First-principles data

* LiTcF6 (Fm-3m, cubic): SevenNet-0 (machine-learned potential) bulk modulus B 28 GPa
* ZnGa2Se3S (Cm): PET-OMat-S+D3(BJ) (machine-learned potential) bulk modulus B 46 GPa
* AcScTeO6 (P312, trigonal): MACE-MPA-0+D3(BJ) (machine-learned potential) bulk modulus B 124 GPa
* CsTlCu2BrCl3 (P1, triclinic): PET-OMAD-S (machine-learned potential) bulk modulus B 10 GPa
* ordered Zr0.25Ti0.75S1.75Se0.25 (P3m1, trigonal): rVV10 bulk modulus B 40 GPa
* B1 calcium monotelluride: DFT (PBEsol) bulk modulus B 41 GPa; vs expt.: bulk modulus 42 GPa (powder)
* CaScAu2Pb2 (P-3m1, trigonal): PET-OMat-S (machine-learned potential) bulk modulus B 47 GPa
* KLiCdTe2 (I-4m2, tetragonal): DFT (PBEsol) bulk modulus B 21 GPa
* Zn3Al5 (R-3m, rhombohedral): MACE-MPA-0 (machine-learned potential) bulk modulus B 71 GPa
* AuRhSe2 (R-3m, rhombohedral): DFT (PBEsol) bulk modulus B 98 GPa
* RbSrSb (P4/nmm): PET-OMat-S (machine-learned potential) bulk modulus B 15 GPa
* Sr2IrCd (Cm, monoclinic): MACE-MPA-0 (machine-learned potential) bulk modulus B 20 GPa
* NiAl4Si (P4/mmm): HSE06 hybrid DFT bulk modulus B 102 GPa
* ordered Fe4CoSn0.5Si0.5 (I4/mmm, tetragonal): DFT (PBEsol) bulk modulus B 214 GPa
* ordered Zr0.5Ti0.5NbN (Pm, monoclinic): PET-OMat-S (machine-learned potential) bulk modulus B 198 GPa
* Mg2SnSiO6 (C2/m): rigid-ion Morse (force field) bulk modulus B 169 GPa
* ordered Mg0.25Cd0.75S0.5Te0.5 (P3m1, trigonal): MACE-MPA-0 (machine-learned potential) bulk modulus B 40 GPa
* Ta3W2Ru (P4/mmm, tetragonal): DFT (PBEsol) bulk modulus B 269 GPa
* TlGaCl6 (R-3, rhombohedral): DFT (PBEsol) bulk modulus B 28 GPa
* BaZnGa2Al (I-4m2, tetragonal): DFT (PBEsol) bulk modulus B 58 GPa
* ZrNH (F-43m): AFQMC bulk modulus B 206 GPa
* La5AgS8 (F-43m, cubic): DFT (PBEsol) bulk modulus B 53 GPa
* Ta2Hf2Ru (I4/mmm, tetragonal): DFT (PBEsol) bulk modulus B 157 GPa
* SrCuIn (C2/m, monoclinic): PET-OMat-S (machine-learned potential) bulk modulus B 39 GPa